Computed values

According to B3LYP, Ba$_2$O$_{11}$Te$_2$V$_2$ in P2$_1$/m has a calculated band gap E$_g$ of 5.0 eV.
At the LC-ωPBE level, Ce$_3$Ga$_3$Ge$_2$O$_{10}$S$_3$ in P-62c (using the r²SCAN-relaxed structure) shows a calculated band gap E$_g$ of 8.9 eV.
At the HSE06+D3 level, α-As$_2$BaZn$_2$ in Pnma shows a calculated band gap E$_g$ of 0.7 eV. As measured, As2BaZn2 (tetragonal ThCr2Si2-type (beta), I4/mmm) has a band gap of 0.23 eV (ceramic, four-probe dc conductivity).
According to B3LYP, CsHgSe$_3$Y in Cmcm (r2SCAN+rVV10 optimized structure) has a calculated band gap E$_g$ of 2.7 eV. Measurements on CsHgSe3Y (Cmcm) find a band gap of 2.54 eV (orthorhombic, single crystal, (001) face, measured on (001) crystal face).
At the PBE0 level, tetragonal rutile tin(IV) oxide (using the r²SCAN-relaxed structure) shows a calculated band gap E$_g$ of 3.5 eV. In experiments on SnO2 (P42/mnm), the band gap is 3.6 eV (tetragonal).
According to G0W0 from r²SCAN, plus r²SCAN's shift by spin-orbit coupling, Ba5Nb4O15 in P-3m1 (on the r2SCAN structure) has a calculated band gap E$_g$ of 4.5 eV. When it is measured, the band gap is 3.78 eV (powder, diffuse reflectance).
At the B3LYP level, tetraboron carbide (B$_4$C) in Cm (using the r²SCAN-relaxed structure) shows a calculated band gap E$_g$ of 4.3 eV. Experimentally, B4C (R-3m) has a band gap of 2.09 eV (optical measurements).
At the B3LYP level, Ruddlesden–Popper O$_7$Sr$_3$Ti$_2$ shows a calculated band gap E$_g$ of 3.7 eV. In the lab, it shows a band gap of 3.14 eV (powder, UV-visible diffuse reflectance).
At the r²SCANh level, FeLa$_4$Sb$_2$Se$_{10}$ in Pbcm shows a calculated band gap E$_g$ of 1.5 eV.
At the HLE17 level, Pb3Bi(PO4)3 in Cc (on the r2SCAN structure) shows a calculated band gap E$_g$ of 4.6 eV.
At the r²SCAN0 level, β-potassium tetrahydridoborate shows a calculated band gap E$_g$ of 8.4 eV.
At the AM05 level, scheelite-type strontium molybdate(VI) shows a calculated band gap E$_g$ of 3.8 eV.
At the r²SCAN0 level, niobium(V) iodide (NbI$_5$) in P-1 shows a calculated band gap E$_g$ of 2.4 eV. As measured, NbI5 (phase not stated) has a band gap of 1.0 eV.
According to AM05, KSi2P3 in C2/c has a calculated band gap E$_g$ of 0.9 eV.
At the HSE06+D3 level, NaYbS2 in R-3m shows a calculated band gap E$_g$ of 2.3 eV. Experiment gives it an optical gap of 2.7 eV (roughly, at an unstated temperature, by optical absorption).
At the r²SCANh level, C$_2$MgNa$_2$O$_6$ in R-3 shows a calculated band gap E$_g$ of 6.3 eV.